According to HSE06 hybrid DFT, the (001) surface of Ag4TeO5 in I4/m (7.8 Å film) (remark: doubtful: this k-mesh is coarse for a metal) has an ionization energy of 6.43 eV.
At the DFT (PBEsol) level, the (11-20) In₄GaAs₃Sb₂ surface in No. 160 (film thickness 6.6 Å) shows an ionization energy of 4.81 eV.
At the optB88-vdW level, the (110) rock-salt tin selenide surface (film thickness 12.6 Å) shows an ionization energy of 4.71 eV. As measured, SnSe (orthorhombic (GeS-type, Pnma)) has an ionisation energy of 4.92 eV ((100) face, XPS secondary cut-off).
At the DFT-LDA level, the (110) surface of VN in I41md (4.7 Å film) shows an ionization energy of 3.83 eV.